Computed values

Ga₂Ti₇O₆ (space group C2/m, #12), (201̄) surface
functional: r2SCAN meta-GGA
remark: on the O side of (20−1), next to Ti
NH₃ dissociation barrier relative to the adsorbed molecule at the r2SCAN level: 0.55 eV
r2SCAN energy of NH₃ fragments coadsorbed on neighboring sites: -2.55 eV
DFT-r2SCAN transition-state energy for bond cleavage in NH₃: -0.494 eV

orthorhombic SrRuO₃, (100) surface
functional: r2SCAN meta-GGA
surface energy: 1.34 J/m^2

TaNb₇ (space group I4/mmm, #139), (100) surface
functional: r2SCAN meta-GGA
surface energy: 2.27 J/m^2

CuGa3As2Te2 (space group P-4m2)
functional: HSE06 hybrid DFT
calculated smallest direct band-gap energy E_g,dir: 0.86 eV

Ba3In2O6 (space group I4/mmm)
functional: r²SCAN+rVV10, at 300 K with vibrations
phonon-corrected volume V at 300 K from the r2SCAN meta-GGA: 17.40 Å^3/atom
lab value: volume 17.29 Å³/atom (diffraction)

Ta₅Be₂As (space group I4/mcm, #140), (105) surface
functional: r2SCAN meta-GGA
surface energy: 2.59 J/m^2

CaPb₂Br₆ (space group R3̄m, #166)
functional: r²SCAN+rVV10
net magnetic moment μ: 0.00 μB/atom

Tm₂PbTe (space group I4₁/amd, #141), (001) surface
functional: r²SCAN+rVV10
surface energy: 0.77 J/m^2

NaSr₄B₃N₆ (space group Im3̄m, #229), neutral nitrogen vacancy, N-rich regime
functional: r2SCAN meta-GGA
ΔE_f: 3.72 eV

Ga₂BiAs (space group I4̄2d, #122), (110) surface
functional: r²SCAN+rVV10
surface energy: 0.64 J/m^2

Ba₇Ru₁₆VO₄₈ (space group P31m, #157)
functional: r2SCAN meta-GGA
shear elastic modulus: 33 GPa
elastic modulus (E): 88 GPa

Sc3GaO6 (space group Ia-3), (111) surface
functional: the study of adsorption in HSE06+D4 (starting from r²SCAN's structures)
adsorption energy of hydrogen from HSE06 with the D4 dispersion correction: 0.76 eV

Fe₅Pt₄ (space group I4/mmm, #139), (301) surface
functional: r2SCAN meta-GGA
surface energy: 1.90 J/m^2

Ga7AlO12 (space group P-1)
functional: r2SCAN meta-GGA
net magnetic moment μ: 0.00 μB/atom

InSn2Bi (space group Pmmn), (001) surface
functional: RPBE
work function Φ: 3.85 eV

Zr6PtSn (space group Pm-3), (221) surface
functional: r2SCAN meta-GGA
work function Φ: 3.44 eV

Zr₃TaSi₂ (space group Fmm2, #42)
functional: r²SCAN+rVV10
theoretical density: 7.76 g/cm^3
ΔE vs. competing phases: 42 meV atom⁻¹
cohesive energy (E_coh): 6.76 eV atom⁻¹
electronic density of states at the Fermi level N(E_F): 0.40 per eV per atom

SrSn₂P₂ (space group R3̄m, #166), (0001) surface
functional: r²SCAN+rVV10
E_vac − E_VBM: 3.92 eV

W₂AlSi₃ (space group P3₁12, #151), slab: large
functional: RPBE
H adsorption energy (RPBE): -0.49 eV
Cl adsorption energy (RPBE): -1.41 eV
RPBE adsorption energy of H relative to that of Cl: 0.93 eV

Ba3Y2F12 (space group P4/mbm)
functional: r2SCAN meta-GGA
shear elastic modulus: 23 GPa
elastic modulus (E): 61 GPa

perovskite NaSbO3 (space group Pnma), (100) surface
functional: r²SCAN+rVV10
remark: about 1.5 eV less on a face of like energy
electron affinity E_ea calculated with a semilocal XC functional: 4.88 eV
ionisation potential from a semi-local functional: 7.08 eV

Mg₂Ni₂Ta₂O₉ (space group P3̄c1, #165), neutral oxygen vacancy, O-rich regime
functional: r²SCAN+U
ΔE_f: 6.39 eV

CsLa₂CuSe₄ (space group Cmcm, #63)
functional: r²SCAN+rVV10
theoretical density: 5.47 g/cm^3
ΔE vs. competing phases: -14 meV atom⁻¹
cohesive energy (E_coh): 4.85 eV atom⁻¹

Ag₂Ga₂TeSe₃ (space group C2, #5)
functional: an optimally tuned hybrid with spin-orbit coupling
calculated energy band gap: 1.52 eV

tetragonal perovskite PbTiO₃
functional: r2SCAN meta-GGA
volume per atom: 13.2 Å^3/atom
lab value: volume 12.67 Å³/atom (158 K, diffraction)

Zr₃CdO (space group Cmcm, #63)
functional: r2SCAN meta-GGA
volume per atom: 18.2 Å^3/atom

CuTiF₆ (space group P1̄, #2)
functional: HSE06 hybrid DFT
volume per atom: 14.2 Å^3/atom

Au3HfTe4 (space group P-43m), neutral Au vacancy
functional: r²SCAN+rVV10
ΔM_tot per vacancy: 0.00 μB

Zr₄AlN₂ (space group Cmcm, #63)
functional: r²SCAN+rVV10
heat of formation: -1.33 eV atom⁻¹

SmNiSi₂ (space group Cmcm, #63)
functional: r2SCAN meta-GGA
heat of formation: -0.88 eV atom⁻¹

CoB (space group Pnma, #62), dilute limit of Pd doping
functional: r2SCAN meta-GGA
ΔH_sol(Pd on Co site): 0.75 eV
enthalpy of solution of Pd substituting for Co at the solubility limit: 1.16 eV
relaxation volume of Pd on the Co site: 5.6 Å^3
Pd_Co–vacancy binding energy: 0.15 eV

zinc-blende ZnSe (space group F-43m)
functional: the study of doping limits (r²SCAN, against HSE06's band edges)
n-type Fermi-level pinning position below the conduction band edge: -0.146 eV
p-type doping limit relative to the valence band maximum: -0.47 eV